First-principles data

hexagonal diamond Sn [P63/mmc]; r2SCAN; average volume per atom: 35 Å³ per atom; vs lab value: Sn (I41/amd): volume = 27.05 Å³/atom (diffraction)
LuIrO₄ [No. 14]; HSE06; maximum atomic magnetic moment μ_max: 0.80 μ_B; saturation magnetisation μ_0M_s: 0.00 T; energy change from FM to the most stable non-FM ordering: -31 meV per magnetic atom
Fr2HgO2 [R-3m]; AFQMC on cohesion (with the RPA's size correction); cohesive energy from auxiliary-field quantum Monte Carlo: 2.53 eV atom⁻¹; correlation share of E_coh: 66 %
LuTaRu4Sn2 [P4/mmm]; r2SCAN; average volume per atom: 16 Å³ per atom
MnRu3Si4 [R3]; PBEsol; bulk modulus B_0: 223 GPa
NaBaAlWO₆ [No. 129]; HSE06; calculated E_gap: 4.0 eV
PdTe₄ [No. 14]; r2SCAN+rVV10; calculated E_gap: 0.0 eV
BiMg2Fe3O9 [P6322]; r2SCAN+U; G-modulus: 73 GPa; tensile modulus: 191 GPa